Computed values

LDA predicts that hexagonal diamond silicon (ε_biax = -1.2% in the (11-20) plane) has a cell volume per atom of 19 Å³/atom. As measured, unstrained Si (Fd-3m) has a volume of 20.02 Å³/atom (diffraction).